First-principles data

AlGeSiO6 [P2], -0.8% biaxial strain in the (001) plane | DFT (LDA) | volume: 15.7 Å³/atom
B20 MnSi [No. 198], +1.6% uniaxial strain along [111] | AM05 (remark: doubtful) | volume: 11.2 Å³/atom; vs experiment: unstrained MnSi (P213): volume = 11.82 Å³/atom (diffraction)
AgCuO [No. 67] | DFT-PBEsol | lattice constant a: 5.930 Å | density: 7.084 g/cm³ | mean distance to the nearest neighbour: 1.907 Å
NiPS$_{3}$ [No. 12] | DFT (LDA) (remark: doubtful: the gap is so narrow that the bands may be crossed or inverted) | theoretical band gap: 0.08 eV; vs experiment: band gap = 1.6 eV
MnBi2Te4 [R-3m] | DFT (r2SCAN) | largest spin moment on one atom: 4.345 μB; vs experiment: ordered moment = 4.04 μB (for Mn, 10 K, neutron powder diffraction)
Ge$_{5}$Si$_{2}$Sn [No. 156] | r²SCAN+D3(BJ) | volume: 23.3 Å³/atom
HfW2MoN4 [P-3m1] | PET-MAD-S 1.6 (machine-learned potential) | formation energy: -0.62 eV/atom
wurtzite AsIn, -0.5% biaxial strain in the (0001) plane | DFT (r2SCAN) | energy relative to the unstrained cell: 0.608 meV/atom | mean in-plane stress, positive in tension: -0.636 GPa
In6As5Sb [P3m1], -4.5% biaxial strain in the (11-20) plane, other dimensions held | DFT-PBEsol | theoretical band gap: 0.00 eV
CaClF [No. 129] | DFT-PBE (remark: doubtful) | hole mass (harmonic mean over directions): 1.841 m_e
AlGaO$_{3}$ [No. 146] | AM05 | theoretical band gap: 3.52 eV; vs experiment: AlGaO3 (alloy, R-3c): band gap = 6.45 eV (film, XPS energy-loss onset)
GaNbNi$_{2}$ [No. 123] | PET-OMat-S (machine-learned potential) | volume: 13.3 Å³/atom
VSnS3Se [P21/m], +0.75% uniaxial strain along [001] | PBE+D3(BJ) | lattice constant a: 6.368 Å | lattice constant b: 3.467 Å | lattice constant c: 11.15 Å | density: 4.656 g/cm³ | mean distance to the nearest neighbour: 2.436 Å | shortest distance from Sn to its first shell of neighbours: 2.541 Å
B$_{2}$Ga$_{2}$W [No. 44], on the lattice of CrGa2B2 | DFT-PBE (remark: doubtful) | density of states within about 0.2 eV of the Fermi level: 0.056 states/eV per atom
Rb [Im-3m] | PET-OMat-S (machine-learned potential) | volume: 90.4 Å³/atom; vs experiment: volume = 88.14 Å³/atom (77 K, diffraction)
B$_{2}$CoMn [No. 31] | MS2 | net magnetic moment: 0.50 μB/atom; vs experiment: Co0.5Mn0.5B (alloy, Pnma): saturation moment per atom = 0.4245 μB (VSM)
AgCoCu$_{2}$ [No. 12], +3% biaxial strain in the (001) plane | DFT (LDA) | density of states within about 0.2 eV of the Fermi level: 1.052 states/eV per atom | mean Fermi velocity: 2.527 10⁵ m/s | spin polarisation near the Fermi level: -68.81 % | largest spin moment on one atom: 1.541 μB
Hg$_{2}$Se$_{2}$SnTe [No. 156], at 1.5 GPa | DFT-PBE | density of states within about 0.2 eV of the Fermi level: 0.264 states/eV per atom
BiBr3, sheet | DFT (r2SCAN) | ionization energy: 7.50 eV
As$_{3}$BiGa$_{7}$N$_{3}$ [No. 160] | DFT-PBE | density of states within about 0.4 eV of the Fermi level: 0.195 states/eV per atom
Bi$_{2}$Cl$_{2}$OSe [No. 115] | PBE0@PBE | theoretical band gap: 2.48 eV
HfO$_{8}$Ti$_{2}$Zr [No. 6], +1% biaxial strain in the (001) plane | MACE-MPA-0+D3(BJ) (machine-learned potential) | energy relative to the unstrained cell: 1.975 meV/atom | mean in-plane stress, positive in tension: 2.746 GPa
monoclinic CdH$_{2}$O$_{2}$, +2% uniaxial strain along [100], other dimensions held | DFT-PBEsol | mean distance to the nearest neighbour: 1.251 Å | longest distance from O to its first shell of neighbours: 1.014 Å
Ag2PbPBr [No. 65] | DFT (LDA) | volume: 23.2 Å³/atom